When Ti3Ta5C4 in Pmc21, orthorhombic is calculated with r2SCAN meta-GGA, the mean atomic volume is 14 A^3/atom.

We ran r2SCAN meta-GGA on BeGa2SnP4 in P-42m, tetragonal and found that its mean atomic volume is 20 A^3/atom.

Experiment gives LaAlO3 (R-3c) a volume of 10.85 Å³/atom (diffraction). We ran DFT (PBEsol) on rhombohedral LaAlO3 and found that its mean atomic volume is 11 A^3/atom.

Measurements on VCo3 (P6/mmm) find a volume of 11.21 Å³/atom (diffraction). When L12 VCo3 is calculated with r2SCAN meta-GGA, the mean atomic volume is 11 A^3/atom.

We ran r2SCAN meta-GGA on Tb3Zn2Ga in P-3m1, trigonal and found that its mean atomic volume is 23 A^3/atom.

When MgHgTe2 in I-42d is calculated with r2SCAN+rVV10, the mean atomic volume is 34 A^3/atom.

When IrPtBe4 in P6222 is calculated with r2SCAN meta-GGA, the mean atomic volume is 10 A^3/atom.

When ZnSbP in P41 is calculated with r2SCAN meta-GGA, the mean atomic volume is 25 A^3/atom.

We ran r2SCAN meta-GGA on Hf5Ti2CuAl in Cmmm and found that its mean atomic volume is 19 A^3/atom.

Measurements on LuBO3 (R-3c) find a volume of 11.31 Å³/atom (diffraction). We ran r2SCAN meta-GGA on LuBO3 in P63/m, hexagonal and found that its mean atomic volume is 10 A^3/atom.

When beta-MgPd3 in Pm-3m, cubic is calculated with r2SCAN meta-GGA, the mean atomic volume is 15 A^3/atom.

In the lab, Y2O2(O2) (P21/c) shows a volume of 17.16 Å³/atom (diffraction). We ran r2SCAN meta-GGA on Y2O2(O2) in P31m and found that its mean atomic volume is 13 A^3/atom.

When CsBeP in P63/mmc is calculated with r2SCAN meta-GGA, the mean atomic volume is 24 A^3/atom.

When Hf4Ta2AlC5 in P-62m is calculated with r2SCAN meta-GGA, the mean atomic volume is 13 A^3/atom.

When AlV3O9 in C2/c, monoclinic is calculated with r2SCAN meta-GGA, the mean atomic volume is 15 A^3/atom.

We ran r2SCAN meta-GGA on Ti3VC4 in R-3m, rhombohedral and found that its mean atomic volume is 10 A^3/atom.

When Cd3TeS2 in Fdd2, orthorhombic is calculated with r2SCAN+rVV10, the mean atomic volume is 28 A^3/atom.

When MnTi3N4 in I4/mmm, tetragonal is calculated with r2SCAN meta-GGA, the mean atomic volume is 9 A^3/atom.

When YBiHf2O8 in P-1 is calculated with DFT (PBEsol), the mean atomic volume is 13 A^3/atom.

In experiments on Mg2GeO4 (Fd-3m), the volume is 10.01 Å³/atom (diffraction). We ran r2SCAN meta-GGA on Mg2GeO4 in Fd-3m, cubic and found that its mean atomic volume is 10 A^3/atom.

When KBeAs in Pnma, orthorhombic is calculated with r2SCAN meta-GGA, the mean atomic volume is 24 A^3/atom.

In experiments on CaSnO3 (Pnma), the volume is 12.42 Å³/atom (diffraction). We ran r2SCAN meta-GGA on orthorhombic CaSnO3 and found that its mean atomic volume is 12 A^3/atom.

When Y3MgWRh4 in I4mm, tetragonal is calculated with r2SCAN meta-GGA, the mean atomic volume is 19 A^3/atom.

We ran r2SCAN meta-GGA on PrPt4Ga in P-6m2, hexagonal and found that its mean atomic volume is 18 A^3/atom.

We ran r2SCAN meta-GGA on Ti6SnC3 in P63/mmc, hexagonal and found that its mean atomic volume is 14 A^3/atom.

When Hf2ZrO3 in P-62m is calculated with r2SCAN meta-GGA, the mean atomic volume is 13 A^3/atom.

We ran DFT (PBEsol) on ErOs in Pm-3m, cubic and found that its mean atomic volume is 18 A^3/atom.

When KY4CoNi2C9 in Pmn21, orthorhombic is calculated with r2SCAN meta-GGA, the mean atomic volume is 14 A^3/atom.

When LuYO3 in P63/mmc, hexagonal is calculated with r2SCAN meta-GGA, the mean atomic volume is 15 A^3/atom.

We ran r2SCAN meta-GGA on LaMg2Si2 in P4/mmm and found that its mean atomic volume is 22 A^3/atom.

We ran r2SCAN meta-GGA on Zr6Re6AlSi5 in P-62m, hexagonal and found that its mean atomic volume is 16 A^3/atom.

When Cd2TeF2 in P-3m1 is calculated with r2SCAN+rVV10, the mean atomic volume is 19 A^3/atom.